Computed values

Compound, Symmetry, Case, Method, Remark, net spin moment [μB per atom], observed
CoMgO2, "P3m1, trigonal", -, DFT-PBEsol, not the ground state, 0.75, -
CoNi2Cu2, I4/mmm, -, DFT-PBEsol, -, 0.52, -
double perovskite CuO6Sr2Te, -, -, PBE+U+D3(BJ), -, 0.10, -
F5Li2Mn, "C2/c, monoclinic", "uniaxially strained by +2% along [010], zero transverse strain", DFT-PBEsol, not the ground state, 0.50, -
rutile MoO2, "P42/mnm, tetragonal", -, DFT-PBE, -, 0.66, -
L12 Ni3Pt, Pm-3m, -, DFT (LDA), -, 0.44, "saturation moment per atom = 0.38 μB (Cu3Au type (L1_2), ordered, annealed, ordered; extrapolated to 0 K)"
MnFeNi2, Pmmm, -, DFT-r2SCAN, -, 2.06, -
GdHgMgPt, "F-43m, cubic", -, PBEsol+U, -, 1.81, -
MgNiO4Si olivine, -, -, PBE+U, -, 0.00, -
Al2CoPt, "Fm-3m, cubic", -, DFT-r2SCAN, -, 0.31, -
rhombohedral BiFeO3, "R3c, rhombohedral", "biaxial ε∥ = -2.25%, (0001) plane", SCAN, -, 0.00, "BiFeO3 (perovskite): saturation moment per atom = 0.01 μB (in a saturating field, 5 K, weak ferromagnetism of canted antiferromagnet, epitaxial film, SQUID magnetometry)"
half-Heusler MnPdSb, -, FM, DFT-PBEsol, -, 1.37, "MnPdSb (C1b, F-43m): saturation moment per atom = 1.32 μB"
O6RuSr2Ti, "P4/mmm, tetragonal", under 2 GPa, SCAN, doubtful, 0.05, -
CoFeNi, "I4mm, tetragonal", -, WC, -, 1.58, "Fe0.3333Co0.3333Ni0.3333 (alloy, Fm-3m): saturation moment per atom = 1.7 μB (5 K, SQUID magnetometry)"
CrO6Pb2Ti, "P4/mmm, tetragonal", -, DFT (LDA), -, 0.20, -
Se4VZr, "Pc, monoclinic", -, PW91, -, 0.18, -